SevenNet-0 (machine-learned potential) predicts that Ru2PdNiSi4 [Pm] has a volume per atom of 13.6 Å3/atom.
As measured, GaAs (cubic, F-43m) has a density of 5.35 g/cm³. PBE gives gallium arsenide [P63/mmc, No. 194] a density ρ of 6.058 g cm⁻³, a mean NN distance of 2.708 Å, a lattice parameter a of 3.762 Å, a unit cell dimension c of 6.470 Å and a shortest interatomic distance involving Ga of 2.708 Å.
PET-MAD-S 1.6 (machine-learned potential) predicts that Ag4LiSb2 [R-3m, No. 166] has an enthalpy of formation of -0.09 eV/atom.
MACE-MPA-0 (machine-learned potential) gives alpha-Si3N4 [P31c] (-1% biaxial strain in the (0001) plane) an E(ε) − E(0) of 3.146 meV per atom and an avg. in-plane stress (+ = tension) of -4.753 GPa.
PBEsol gives Ru6Ta5Ti [P2/m, No. 10] a computed E_g of 0.00 eV.
As measured, Li13Sn5 (P-3m1) at ambient pressure has a volume of 18.20 Å³/atom (diffraction). PBEsol predicts that Li13Sn5 [P-3m1] (at 3 GPa) has a volume per atom of 16.1 Å3/atom.
CHGNet 0.3.0 (machine-learned potential) gives CaF2-type cobalt disilicide (+2.4% isotropic strain within the (001) plane) (remark: without LO-TO splitting) a highest phonon wavenumber at q = 0 (without LO–TO splitting) of 155 cm-1.
PBE gives BiSe3 [P4/mmm] (remark: doubtful) a density of states N(E) averaged over approximately E_F ± 0.2 eV of 0.636 states/eV per atom and a Fermi velocity averaged over the Fermi surface of 8.950 10⁵ m/s.
PET-MAD-S 1.6 (machine-learned potential) predicts that antifluorite lithium telluride (remark: without LO-TO splitting) has a highest phonon wavenumber at q = 0 (without LO–TO splitting) of 291 cm-1.
PBE predicts that pyrargyrite (silver thioantimonite) (under 1.5 GPa pressure) has a CBM effective mass of 0.42 m₀.
Experimentally, HfO2 (P21/c) has a volume of 11.53 Å³/atom (diffraction). AM05 gives rutile hafnia a volume per atom of 12.4 Å3/atom.
In the lab, KCl (Fm-3m) shows a band gap of 8.7 eV (rock salt, mostly low-temperature values). GW (G0W0 from PBE) gives potassium chloride a computed direct gap E_g,dir of 7.867 eV.
Experiment gives Sb2Se3 (orthorhombic, Pnma) a band gap of 1.2 eV (0 K, approximate). HSE03 gives Sb2Se3 [C2/m] (remark: doubtful: the step to a band edge, which was taken from another method's bands, may not hold here) a computed E_g of 0.41 eV.
RPBE predicts that W2Mg3 [Fmmm] has a density of states N(E) averaged over approximately E_F ± 0.2 eV of 0.480 states/eV per atom.
RPBE gives a two-dimensional (2D) nanosheet of germanium monosulfide (biaxial strain ε_∥ = -0.75%) a computed direct gap E_g,dir of 2.022 eV.
PBEsol predicts that CoPb [Pm-3m, No. 221] (at the lattice parameters of CoSn) has a Debye temperature from elastic constants of 181.5 K.